Simulation summary

| Compound | Space group | System | Theory | Remark | Result | expt. |
|---|---|---|---|---|---|---|
| Nb$_{5}$Se$_{2}$ | I4/mmm, #139 | in the Nb$_{5}$Te$_{2}$ lattice | DFT (LDA) | - | density of states within about 0.2 eV of the Fermi level 0.897 states/eV per atom | - |
| KPF$_{6}$ | R$\bar{3}$, #148 | +5.4% shear, axes [0001] and [11$\bar{2}$0] | evGW0@r²SCAN | - | computed smallest direct gap 13.18 eV | - |
| Ti$_{2}$HfBa$_{3}$O$_{9}$ | Amm2, #38 | ε$_{biax}$ = -1.5% in the (010) plane | hybrid DFT (HSE06) | - | computed smallest direct gap 4.199 eV | - |
| PdIrHf | Cmcm, #63 | - | DFT (PBEsol) | - | density of states within about 0.2 eV of the Fermi level 0.554 states/eV per atom; shear modulus (Hill average) 64.32 GPa; Young's modulus (Hill average) 175.4 GPa; Poisson's ratio (Hill average) 0.363; longitudinal speed of sound in a polycrystal 4.340 km/s; transverse speed of sound in a polycrystal 2.010 km/s | - |
| PdK$_{2}$Br$_{6}$ | R$\bar{3}$, #148 | - | rev-vdW-DF2 | - | computed band gap 0.53 eV | - |
| Al$_{5}$Ni$_{3}$Ti | Imm2, #44 | - | OFR2 | doubtful: it includes the strain energy of another functional's geometry | formation energy -0.41 eV per atom | - |
| RhBa$_{4}$P | C2/m, #12 | - | MACE-MPA-0 (machine-learned potential) | - | bulk modulus 8 GPa | - |
| AlZnCsP$_{2}$ | C2/m, #12 | - | DFT (r2SCAN) | - | volume 25.9 Å³ per atom | - |
| ZnNi$_{8}$ | I4/mmm, #139 | - | DFT (PBEsol) | - | formation energy -0.05 eV per atom | - |
| CrLiKO$_{4}$ | I$\bar{4}$, #82 | ε$_{biax}$ = -1% in the (001) plane | hybrid DFT (HSE06) | - | computed smallest direct gap 4.667 eV; hole mass (harmonic mean over directions) 5.276 m_e; energy relative to the unstrained cell 0.486 meV/atom; mean in-plane stress, positive in tension -0.352 GPa | - |
| CaO | Pm$\bar{3}$m, #221 | at p = 2 GPa | DFT (r2SCAN) | - | volume 12.1 Å³ per atom | CaO (Fm-3m) at ambient pressure: volume 13.95 Å³/atom (298 K, diffraction) |
| Si$_{2}$ZrGeO$_{8}$ | I$\bar{4}$2m, #121 | - | DFT (r2SCAN) | - | density 4.798 g/cm³; mean distance to the nearest neighbour 1.747 Å; lattice constant a 4.484 Å; lattice constant c 11.98 Å; mean distance from the Si site to its 4 nearest neighbours 1.727 Å | - |
| SnCdNaKS$_{4}$ | I$\bar{4}$, #82 | - | PET-OMat-S (machine-learned potential) | - | bulk modulus 23 GPa | - |
| MgTe2 | R-3m | - | WC | - | density of states within about 0.2 eV of the Fermi level 0.177 states/eV per atom; mean Fermi velocity 3.366 10⁵ m/s | - |
| C$_{12}$H$_{28}$NiP$_{2}$Se$_{4}$ | P2$_{1}$/c, #14 | at p = 1.5 GPa | hybrid DFT (HSE06) | - | computed smallest direct gap 3.040 eV | - |
| Si2HCl5 | P21/c | - | rVV10 | without LO-TO splitting | highest zone-center phonon 2207 cm⁻¹ | - |
| Sc8AsP3Sb4 | I4/mmm | - | DFT (r2SCAN) | - | density of states within about 0.4 eV of the Fermi level 0.133 states/eV per atom | - |
| ordered Hg$_{0.2}$Cd$_{0.8}$S$_{0.2}$Se$_{0.8}$ | R3m, #160 | - | DFT (r2SCAN) | - | hole mass (harmonic mean over directions) 0.174 m_e | - |
| NaBBr4 | Cmcm | - | PET-MAD-S 1.6 (machine-learned potential) | - | formation energy -1.09 eV per atom | - |
| ordered SrCaMg$_{0.5}$Cd$_{0.5}$P$_{2}$ | Cm, #8 | +2% uniaxial deformation along [100] | GW (G0W0 from HSE06) | - | computed band gap 2.20 eV | - |
| VW$_{2}$Se$_{4}$Te$_{2}$ | P3m1, #156 | ε$_{biax}$ = -3% in the (0001) plane | DFT (PBEsol) | - | magnetic moment 0.10 μB per atom | - |
| NbHf$_{3}$CN$_{2}$ | Imm2, #44 | - | DFT (r2SCAN) | - | formation energy -1.33 eV per atom | - |
| Zn$_{2}$SnPbTe$_{4}$ | R3m, #160 | - | hybrid DFT (HSE06) | - | density of states within about 0.2 eV of the Fermi level 0.110 states/eV per atom | - |
| ordered HfS$_{0.2}$SeTe$_{0.8}$ | P3m1, #156 | - | vdW-DF-C09 | - | density of states within about 0.4 eV of the Fermi level 0.239 states/eV per atom | - |
| Sc4CSeS2 | Cccm | - | DFT (r2SCAN) | - | density of states within about 0.4 eV of the Fermi level 0.363 states/eV per atom; energy relative to the I4/mmm order 11.37 meV/atom | - |
| WNb$_{12}$O$_{33}$ | C2, #5 | - | RS-DDH | - | computed band gap 3.74 eV | - |
| CoVSi | F$\bar{4}$3m, #216 | - | DFT (LDA) | - | formation energy -0.65 eV per atom | - |
| Pt2PdSi2 | P4/mbm | - | AM05 | doubtful: it includes the strain energy of another functional's geometry | formation energy -0.60 eV per atom | - |
| Zn$_{3}$Rh$_{4}$As | I4/mmm, #139 | - | DFT (PBEsol) | - | formation energy -0.45 eV per atom | - |
| monteponite (CdO) | - | ε$_{biax}$ = -1% in the (110) plane | DFT (r2SCAN) | - | energy relative to the unstrained cell 1.759 meV/atom; mean in-plane stress, positive in tension -2.175 GPa | - |
| SbPTe$_{3}$ | C2/m, #12 | - | DFT (LDA) | - | density of states within about 0.2 eV of the Fermi level 0.089 states/eV per atom | - |
| C$_{4}$H$_{8}$I$_{4}$Sn | P$\bar{4}$2$_{1}$c, #114 | at p = 1.5 GPa | optPBE-vdW | - | computed band gap 2.86 eV | - |